{"formula": "scheelite-type O4SiZr", "case": "Sn-on-Zr substitution (SnZr), 1/8 substitution", "xc": "r2SCAN", "lattice constant a [Å]": 4.729, "c-axis lattice parameter [Å]": 10.56, "average nearest-neighbor distance at the 8-coordinate dopant site [Å]": 2.202, "ΔV_atom/V_atom [%]": -0.146}
{"formula": "C3HfTi2", "sg": "#139", "xc": "r2SCAN", "lattice constant a [Å]": 3.152, "c-axis lattice parameter [Å]": 13.29, "crystal density [g/cm^3]": 7.803, "nearest-neighbor distance averaged over all atoms [Å]": 2.149, "closest atom–atom distance [Å]": 2.109}
{"formula": "In8SSe3Te4", "sg": "#156", "case": "Sb-on-Te substitution (SbTe) (site 1 of 4), 1/12 substitution", "xc": "r2SCAN+D3(BJ)", "lattice constant a [Å]": 4.165, "c-axis lattice parameter [Å]": 34.12, "average nearest-neighbor distance at the 3-coordinate dopant site [Å]": 2.782, "ΔV_atom/V_atom [%]": -0.533}
{"formula": "Nb2Pd9Sb", "sg": "P4/mmm", "xc": "r2SCAN", "lattice constant a [Å]": 3.959, "c-axis lattice parameter [Å]": 12.03}
{"formula": "C3Hf2Zr", "sg": "#164", "xc": "r2SCAN", "lattice constant a [Å]": 3.297, "c-axis lattice parameter [Å]": 16.17}
{"formula": "Ga7AlTe3Se5", "sg": "P3m1", "case": "Cl substituting for Se (site 4 of 5), 6.67% Cl", "xc": "r2SCAN+D3(BJ)", "lattice constant a [Å]": 3.887, "c-axis lattice parameter [Å]": 32.74, "average nearest-neighbor distance at the 3-coordinate dopant site [Å]": 2.594, "ΔV_atom/V_atom [%]": 0.070}
{"formula": "Au12Cu3Mn", "sg": "#123", "xc": "r2SCAN", "lattice constant a [Å]": 4.048, "c-axis lattice parameter [Å]": 15.99}
{"formula": "BaNb4O6", "sg": "Cmmm", "xc": "r2SCAN", "lattice constant a [Å]": 5.928, "length of lattice vector b [Å]": 5.929, "c-axis lattice parameter [Å]": 8.216}
{"formula": "CaFe3O5", "sg": "#63", "experimental value": "a = 3.021, b = 10.009, c = 12.643 Å (diffraction, on the paper's own axes)", "xc": "r2SCAN", "lattice constant a [Å]": 3.035, "length of lattice vector b [Å]": 9.933, "c-axis lattice parameter [Å]": 12.69, "crystal density [g/cm^3]": 4.995, "nearest-neighbor distance averaged over all atoms [Å]": 2.018, "average nearest-neighbor distance around Ca (CN = 6) [Å]": 2.357}
{"formula": "O9RuSr3Ti2", "sg": "#164", "case": "Rb-on-Sr substitution (RbSr) (site 2 of 2), 1/6 substitution", "xc": "r2SCAN", "lattice constant a [Å]": 5.542, "c-axis lattice parameter [Å]": 6.792, "average nearest-neighbor distance at the 12-coordinate dopant site [Å]": 2.809, "ΔV_atom/V_atom [%]": 0.555}
{"formula": "double perovskite Ba2YSbO6", "sg": "Fm-3m", "case": "Sn substituting for Sb, 1 in 4", "xc": "r2SCAN", "lattice constant a [Å]": 8.463, "average nearest-neighbor distance at the 6-coordinate dopant site [Å]": 2.052, "ΔV_atom/V_atom [%]": 1.051}
{"formula": "Mg2Pd4Sc3", "case": "(0001)-cut slab, film thickness ~9 Å, plane indexed on the ordered lattice", "xc": "PBEsol", "lattice constant a [Å]": 4.544, "nearest-neighbor distance averaged over all atoms [Å]": 2.680, "thickness excluding van der Waals radii [Å]": 7.146}
{"formula": "α-PbO2-type O2Sn", "case": "Mn-on-Sn substitution (MnSn), with 25% manganese", "xc": "HSE06", "lattice constant a [Å]": 4.619, "length of lattice vector b [Å]": 5.626, "c-axis lattice parameter [Å]": 5.115, "average nearest-neighbor distance at the 6-coordinate dopant site [Å]": 1.914, "ΔV_atom/V_atom [%]": -6.109}
{"formula": "Ga6N8SnZn", "sg": "#6", "xc": "r2SCAN", "lattice constant a [Å]": 5.580, "length of lattice vector b [Å]": 3.232, "c-axis lattice parameter [Å]": 10.54}
{"formula": "Ga3AlP2Sb2", "sg": "R3m", "case": "Cd substituting for Ga (site 1 of 3), 1 in 12", "xc": "r2SCAN", "lattice constant a [Å]": 4.102, "c-axis lattice parameter [Å]": 40.79, "average nearest-neighbor distance at the 4-coordinate dopant site [Å]": 2.610, "ΔV_atom/V_atom [%]": 0.810}
{"formula": "As3Nb4P3Ta2", "sg": "#44", "xc": "r2SCAN", "lattice constant a [Å]": 3.383, "length of lattice vector b [Å]": 3.396, "c-axis lattice parameter [Å]": 34.87}
{"formula": "SrV3O7", "sg": "Pmmn", "case": "Cl substituting for O (2-fold site), 1 in 28", "xc": "HSE06", "lattice constant a [Å]": 5.311, "length of lattice vector b [Å]": 10.42, "c-axis lattice parameter [Å]": 5.722, "average distance from the impurity site to its closest neighbour [Å]": 2.265, "ΔV_atom/V_atom [%]": 2.893}
{"formula": "Ge2S2Te", "sg": "#9", "case": "Sn-on-Ge substitution (SnGe) (4-fold site), 1/12 substitution", "xc": "r2SCAN", "lattice constant a [Å]": 9.406, "length of lattice vector b [Å]": 14.88, "c-axis lattice parameter [Å]": 6.878, "average nearest-neighbor distance at the 4-coordinate dopant site [Å]": 2.616, "ΔV_atom/V_atom [%]": 1.306}
{"formula": "Si2Y", "sg": "#191", "case": "Al-on-Si substitution (AlSi), 1/24 substitution", "xc": "r2SCAN", "lattice constant a [Å]": 4.077, "c-axis lattice parameter [Å]": 3.995, "average nearest-neighbor distance at the 3-coordinate dopant site [Å]": 2.390, "ΔV_atom/V_atom [%]": 0.519}
{"formula": "Rb2ThSnS4", "sg": "P2/m", "xc": "HSE06", "lattice constant a [Å]": 7.397, "length of lattice vector b [Å]": 4.238, "c-axis lattice parameter [Å]": 7.963}
{"formula": "AlCu2InS2Se2", "sg": "#1", "case": "Ti-on-In substitution (TiIn), 1/4 substitution", "xc": "r2SCAN", "lattice constant a [Å]": 5.509, "length of lattice vector b [Å]": 5.517, "c-axis lattice parameter [Å]": 6.773, "average nearest-neighbor distance at the 4-coordinate dopant site [Å]": 2.446, "ΔV_atom/V_atom [%]": -0.995}
{"formula": "MoV", "sg": "#129", "xc": "r2SCAN", "lattice constant a [Å]": 3.063, "c-axis lattice parameter [Å]": 6.115, "crystal density [g/cm^3]": 8.503, "nearest-neighbor distance averaged over all atoms [Å]": 2.637, "closest atom–atom distance [Å]": 2.625}
{"formula": "As3La2Ni4Sb", "sg": "#115", "xc": "r2SCAN", "lattice constant a [Å]": 4.297, "c-axis lattice parameter [Å]": 9.655}
{"formula": "UPt5", "sg": "F-43m", "case": "Au substituting for Pt (6-fold site), 20% Au", "xc": "PBEsol", "lattice constant a [Å]": 7.450, "average nearest-neighbor distance at the 6-coordinate dopant site [Å]": 2.628, "ΔV_atom/V_atom [%]": 2.543}